Computed values

crystal, symmetry, case, measured, functional, volume per atom [A^3/atom]
SrMgS2O8, P-3m1, -, -, r2SCAN+rVV10, 13.0
GaSi5, P-3m1, -, -, DFT (LDA), 14.7
Nb2TaMo3, P2/m, -, -, SevenNet-0 (machine-learned potential), 17.0
PdTeSe4, P2/m, -, -, hybrid DFT (HSE06), 23.6
In5Ga2P7, R3m, -, -, PET-OMAD-S (machine-learned potential), 23.9
VIrSn, F-43m, -, -, PET-OMat-S (machine-learned potential), 18.9
V4MgC2Sb, P-6m2, -, -, SevenNet-0 (machine-learned potential), 13.5
Na3HCl2, P-3m1, -, -, r2SCAN+rVV10, 19.1
chalcopyrite AgTlSe2, -, -, AgTlSe2 (P-31m): volume = 28.01 Å³/atom (diffraction), hybrid DFT (HSE06), 29.3
InGaAl2Sb4, P-4m2, under an applied pressure of 3 GPa, -, PET-OMAD-S+D3(BJ) (machine-learned potential), 27.8
Sc2GaN3, I4/mmm, -1% biaxial strain parallel to (001), -, DFT (PBEsol), 10.5
SrCaSb, I4/mmm, under an applied pressure of 6 GPa, -, vdW-DF-C09, 29.2
SrMg2H6, P4/mmm, under an applied pressure of 8 GPa, -, optB86b-vdW, 11.0
beta-WB, Cmcm, [001] axis strained uniaxially by +0.5%, unstrained WB (I41/amd): volume = 10.27 Å³/atom (diffraction), hybrid DFT (HSE06), 10.3
YWN3, R3c, at 2.5 GPa, -, DFT (PBEsol), 11.8
TiSeTe, P-3m1, -, -, DFT (LDA), 21.9
Na2ThAs2, P-3m1, +2.4% biaxial strain in the (11-20) plane, -, vdW-DF-cx, 27.2
HfTiAu2, P4mm, -0.75% biaxial strain parallel to (001), -, DFT (PBEsol), 17.5
Ba2Bi2O2S3, C2/m, -2.25% biaxial strain parallel to (100), -, optB88-vdW, 25.0
MgWO4, I41/a, -, MgWO4 (P2/c): volume = 10.98 Å³/atom (diffraction), DFT (r2SCAN), 10.9
Pb4S2SeTe, C2/m, -, -, PET-OMat-S (machine-learned potential), 29.8
CsCl-type RuSi, Pm-3m, -, -, DFT (PBEsol), 12.3
Pt2AsTe, P-6m2, -, -, HISS, 19.5
GeSSe, P21/c, -, -, DFT (LDA), 24.0
W2VSi6, Fmmm, -, -, DFT (r2SCAN), 13.2
GaSc2BP4, Pm, -, -, PET-OMat-S (machine-learned potential), 17.4
Pd2NiRu5, I4/mmm, -, -, DFT (r2SCAN), 13.5
CaAgAs, F-43m, -, CaAgAs (P-62m): volume = 21.32 Å³/atom (diffraction), r2SCAN-L, 23.4
InAl7N8, P3m1, -, -, DFT (LDA), 10.8
NaSrScF6, P312, -, -, PET-MAD-S 1.6 (machine-learned potential), 15.4
RbNaZn2P2, P4mm, -, -, DFT (PBEsol), 22.1
TiSi2, P6422, -, TiSi2 (Fddd): volume = 14.14 Å³/atom (diffraction), DFT (r2SCAN), 14.0